Simulation summary

crystal & symmetry & system & method & remark & result & expt. \\
\hline
tin (Sn) & Pm$\bar{3}$m & - & AM05 & - & DOS near E$_F$ (about ±0.2 eV) 0.602 states/eV per atom; mean Fermi velocity ⟨v$_F$⟩ 13.06 10⁵ m/s & - \\
ε-Ag$_3$Sn & Pmmn & [001] axis strained uniaxially by +1.6% & GGA-PBEsol & - & DOS near E$_F$ (about ±0.2 eV) 0.298 states/eV per atom & - \\
ordered Mg$_{0.5}$Hg$_{0.5}$Cl$_2$ & P$\bar{4}$m2 & at a pressure of 2 GPa & PET-OMat-S+D3(BJ) (machine-learned potential) & - & atomic volume 23.2 Å3/atom & - \\
ordered Sn$_{0.75}$Ge$_{0.75}$Si$_{1.5}$N$_4$ & P1 & - & DFT-LDA & doubtful: it includes the strain energy of another functional's geometry & formation energy per atom -0.72 eV per atom & - \\
ordered Hf$_{0.25}$Zr$_{0.75}$O$_2$ & P2 & - & GGA-PBEsol & - & formation energy per atom -3.55 eV per atom & - \\
ordered Ga$_{0.5}$Al$_{0.5}$Bi & P3m1 & - & GGA-PBE & - & atomic volume 33.4 Å3/atom & - \\
LaYAl$_2$O$_6$ (lanthanum yttrium aluminum oxide) & I$\bar{4}$2m & biaxially strained by +2.4% in the (001) plane & PET-OMat-S (machine-learned potential) & - & strain energy per atom 11.18 meV/atom; average in-plane stress (tensile positive) 6.629 GPa & - \\
PbSnCl$_6$ (lead tin chloride) & R3 & - & PET-OMat-S+D3(BJ) (machine-learned potential) & - & incompressibility 12 GPa & - \\
silver thioarsenite (Ag$_3$AsS$_3$) & R3c & - & DFT-LDA & - & theoretical electronic band gap 0.75 eV & optical gap = 2.01 eV (with the transitions taken as indirect, at an unstated temperature, from a Tauc plot) \\
HgCd3S2Se2 & P3m1 & +1% biaxial strain in the (0001) plane & Stillinger-Weber (force field) & - & atomic volume 26.6 Å3/atom & - \\
MoGeSi & I4mm & - & optB86b-vdW & - & DOS near E$_F$ (about ±0.2 eV) 0.132 states/eV per atom & - \\
silver (Ag) & R$\bar{3}$m & - & SCAN & - & atomic volume 17.1 Å3/atom & Ag (Fm-3m): volume = 17.05 Å³/atom (293 K, diffraction) \\
Ir2PtNiGe4 & Pm & - & WC & doubtful: it includes the strain energy of another functional's geometry & formation energy per atom -0.41 eV per atom & - \\
In2PAs & P3m1 & - & r²SCAN & - & atomic volume 27.1 Å3/atom & - \\
Ta$_6$NbC$_7$ (tantalum niobium carbide) & Immm & - & PET-OMat-S (machine-learned potential) & - & formation energy per atom -0.63 eV per atom & - \\
tetragonal barium titanate & - & - & GGA-PBE & without LO-TO splitting & highest Γ-point phonon frequency 573 1/cm & highest zone-centre phonon = 515 cm⁻¹ (single crystal, Raman) \\
SbVSe$_4$ & P$\bar{6}$m2 & biaxially strained by +2% in the (0001) plane & PBE+D3(BJ) & - & lattice strain Δd/d$_0$ of the (0001) planes -2.031 % & - \\
ordered Hf$_{0.25}$Ti$_{0.75}$O$_2$ & Cmmm & - & GGA-PBEsol & - & theoretical direct band gap 2.110 eV & - \\
W3MoSe8 & Pmm2 & +2.4% uniaxial strain along [010] & GGA-PBE & - & directional harmonic mean hole mass ⟨1/m$_h$*⟩⁻¹ 0.927 m0 & - \\
Pt-Fe-Ni-Al compound PtFeNiAl & F$\bar{4}$3m & - & PET-OMat-S (machine-learned potential) & - & atomic volume 13.2 Å3/atom & - \\
Se & P3121 & +1% uniaxial strain along [11-20] & PBE+D3(BJ) & - & average Poisson strain -0.229 % & - \\
Li$_6$SbBi & R$\bar{3}$m & biaxially strained by +0.5% in the (0001) plane & GGA-PBEsol & without LO-TO splitting & highest Γ-point phonon frequency 410 1/cm & - \\
ordered SnGe$_{0.5}$Si$_{1.5}$N$_4$ & Pm & biaxially strained by -3% in the (010) plane & DFT-LDA & doubtful & directional harmonic mean hole mass ⟨1/m$_h$*⟩⁻¹ 2.058 m0 & - \\
CuAl2-type Ta$_2$Ni & I4/mcm & - & GGA-PBEsol & - & DOS near E$_F$ (about ±0.2 eV) 0.972 states/eV per atom & - \\
ScPb$_3$B$_3$ (scandium lead boride) & R3m & - & GGA-PBE & doubtful: it includes the strain energy of another functional's geometry & formation energy per atom 0.70 eV per atom & - \\
In2GeSiO7 & Cm & - & GGA-PBEsol & - & atomic volume 12.4 Å3/atom & - \\
Ta$_3$Mo$_2$VC$_6$ (tantalum molybdenum vanadium carbide) & Pm & biaxially strained by -1.5% in the (100) plane & GGA-PBE & - & DOS near E$_F$ (about ±0.4 eV) 0.446 states/eV per atom; strain energy per atom 9.928 meV/atom; average in-plane stress (tensile positive) -9.382 GPa & - \\
TiSiC$_2$ & P3m1 & - & rev-vdW-DF2 & - & formation energy per atom -0.21 eV per atom & - \\
YNi$_2$P$_2$ (yttrium nickel phosphide) & I4/mmm & - & PET-OMat-S (machine-learned potential) & - & atomic volume 14.1 Å3/atom & - \\
Hf-Co-Sn compound Hf$_5$CoSn$_3$ & P6$_3$/mcm & - & SCAN & doubtful: it includes the strain energy of another functional's geometry & formation energy per atom -0.46 eV per atom & - \\
LaYCu$_2$Sb$_4$ (lanthanum yttrium copper antimonide) & P4mm & [100] axis strained uniaxially by +2.4% & MACE-MPA-0 (machine-learned potential) & - & atomic volume 24.4 Å3/atom & - \\
ordered In$_{0.5}$Ga$_{0.5}$Se$_{0.5}$S$_{0.5}$ & P3m1 & at a pressure of 3 GPa & HSE & - & theoretical electronic band gap 1.61 eV & - \\